Calculated properties

Ti3Ru2Cu (space group P-3m1) by MACE-MPA-0 (machine-learned potential) → formation energy from the elements -0.50 eV/atom
PbMg2Se2Te (space group P3m1) by PET-OMAD-S (machine-learned potential) → formation energy from the elements -0.87 eV/atom
AgPt2CoAl4 (space group Cmmm) by GGA-PBEsol → formation energy from the elements -0.62 eV/atom
WTa5Al2 (space group P-4m2) by HSE → formation energy from the elements -0.14 eV/atom
V2CTe (space group P6_3/mmc) by r2SCAN+SOC (remark: doubtful: it includes the strain energy of another functional's geometry) → formation energy from the elements -0.33 eV/atom
PtSbSe (space group Pmn2_1) by HSE (remark: doubtful: it includes the strain energy of another functional's geometry) → formation energy from the elements -0.50 eV/atom
La2Co3RuGe4 (space group P-4m2) by WC (remark: doubtful: it includes the strain energy of another functional's geometry) → formation energy from the elements -0.63 eV/atom
PdIn (space group P6/mmm) by RPA@r2SCAN → formation energy from the elements -0.54 eV/atom [expt.: PdIn (Pm-3m): formation enthalpy = -122.8 kJ/mol (powder, 320 K, liquid-tin solution calorimetry)]
VCu3 (space group Pm-3m) by WC → formation energy from the elements 0.25 eV/atom
SnPtO4 (space group I4_1md) by MACE-MPA-0 (machine-learned potential) → formation energy from the elements -1.19 eV/atom
Au5In (space group P4/mmm) by r2SCAN+rVV10 (remark: doubtful: it includes the strain energy of another functional's geometry) → formation energy from the elements -0.07 eV/atom
Mg3ZnAl2P2N8 (space group P1) by GGA-PBEsol → formation energy from the elements -1.02 eV/atom
VZr3Se5Te3 (space group P3m1) by rVV10 → formation energy from the elements -0.96 eV/atom
ScWF6 (space group Fm-3m) by PET-MAD-S 1.6 (machine-learned potential) → formation energy from the elements -3.05 eV/atom
ScNi3Si2 (space group P6/mmm) by MACE-MPA-0 (machine-learned potential) → formation energy from the elements -0.70 eV/atom
AsTlF6 (space group R-3) by HSE (remark: doubtful: it includes the strain energy of another functional's geometry) → formation energy from the elements -1.90 eV/atom